DFT results

Formula & Space group & System & Functional & Remark & Result & lab value \\
\hline
Cd₃₁CmPTe₂₃S₈ & Cm & - & r2SCAN+rVV10 & - & volume 32 Å3/atom & - \\
BaIrGe₃ & I4mm & neutral vacancy on the Ba sublattice, Ba-rich & r2SCAN & - & E_f 4.0 eV & - \\
CaB₂O₄-I & - & - & r2SCAN+U, scaled to measurement & - & Mn²⁺ luminescence energy from r2SCAN+U 2.32 eV & - \\
BaYPd4Ge2Si2 & P4/mmm & - & r2SCAN & - & modulus of elasticity in shear 34 GPa; tensile modulus 90 GPa & - \\
Ca₃CuAsSe₂ & P6₃/mmc & - & r2SCAN+rVV10 & - & volume 23 Å3/atom & - \\
K₂Hf₂SnO₇(001) slab & Pnma & - & r2SCAN & - & IP 5.4 eV & - \\
Er₂NiRhSb₂ & P4̄m2 & - & r2SCAN+rVV10 & - & formation energy per atom -1.0 eV per atom & - \\
Sr₃Nb₇O₁₄ & P6̄ & spin-restricted & r2SCAN & - & mass density 5.72 g/cc; cohesive energy E_c 6.62 eV per atom; electronic density of states at the Fermi level N(E_F) 0.114 per eV per atom & - \\
Ti₄Nb₂HgB₁₀O₂ & P6̄m2 & - & r2SCAN & - & volume 10 Å3/atom & - \\
Ti₄InAlN₂ & Pmmn & - & r2SCAN & - & B_0 161 GPa & - \\
K₂VO₃ & Cmce & - & HSE06 & - & calculated band-gap energy 2.8 eV & - \\
CsGaTi₂O₆ & Immm & - & r2SCAN+rVV10 & - & B_0 83 GPa & - \\
KInSe2 & I4/mcm & start: r²SCAN & GW (G0W0@r2SCAN) & - & calculated band-gap energy 3.2 eV & KInSe2 (C2/c): optical gap 2.71 eV (at an unstated temperature, from a Tauc plot of absorption, on a film) \\
TiSn3O8 & Immm & - & r2SCANh & - & calculated direct band gap 3.56 eV; calculated fundamental gap including spin–orbit effects 3.48 eV; mass density 6.37 g/cc; ΔE vs. competing phases 28 meV atom⁻¹ & - \\
Ga2Cr(BO3)3 & C2/c & - & HSE06 & - & volume 9 Å3/atom & - \\
LiYTe₂ & R3̄m & - & r2SCAN & - & volume 29 Å3/atom & - \\
Ti₂ZnBi₃ & P4̄m2 & - & r2SCAN & - & magnetic moment 0.0 μ_B/atom & - \\
Rh3RuO6 & R3 & - & r2SCAN & - & modulus of elasticity in shear 101 GPa; tensile modulus 267 GPa & - \\
WB3 & P63/mmc & (10-10) surface & r2SCAN & - & surface energy 3.4 J m⁻² & - \\
TmZrGe₄ & Amm2 & - & r2SCAN & - & B_0 98 GPa & - \\
Hf₃SbN₃ & C2/m & - & r2SCAN & - & B_0 151 GPa & - \\
MgAlGe & Pnma & (210) surface, slab: large & RPBE & - & RPBE adsorption energy of Cl -1.38 eV; OH adsorption energy (RPBE) -1.30 eV; RPBE adsorption energy of Cl relative to that of OH -0.07 eV & - \\
LiScRuTe(311) slab & F4̄3m & - & r2SCAN & may be polar & surface energy 1.0 J m⁻² & - \\
CaSbS₂F & P4/nmm & - & vdW-DF3-opt2 & - & elongation of the equilibrium crystal shape 1; particle flatness (Wulff model) 1.89; area fraction of the dominant facet family in the Wulff shape 47 %; weighted surface energy of the Wulff shape 0.40 J m⁻²; nanoparticle formation energy (size 5 nm) -1.776 eV per atom; equilibrium morphology sphericity 0.84 & - \\
Cd₉Te₇Se₂ & F222 & Ag in an interstitial position & r2SCAN+rVV10 & may include the filling of a band & single-atom silver binding energy in the host -1.72 eV & - \\
Lu₂₇In₇ZrN₃₅ & R3 & - & r2SCAN & - & formation energy per atom -1.6 eV per atom & - \\
GdGe₃₉PSe₈S₃₁ & P1 & - & r2SCAN & - & formation energy per atom -0.3 eV per atom & - \\
GeTa2O6 & Cc & - & r2SCAN & - & volume 13 Å3/atom & - \\
MgAl3GeN5 & Cmc21 & - & HSEsol & - & formation energy per atom -1.2 eV per atom & - \\
NaPt₂Al(001) slab & P4/mmm & slab: large & RPBE & - & CO adsorption energy (RPBE) -0.65 eV & - \\
CaFe2Sb2(PO4)6 & R-3 & (01-12) surface & r2SCAN+U & may be polar & surface energy 1.1 J m⁻² & - \\
Ni9O14 & P-1 & - & r2SCAN+U & - & mass density 5.89 g/cc; ΔE vs. competing phases 78 meV atom⁻¹ & - \\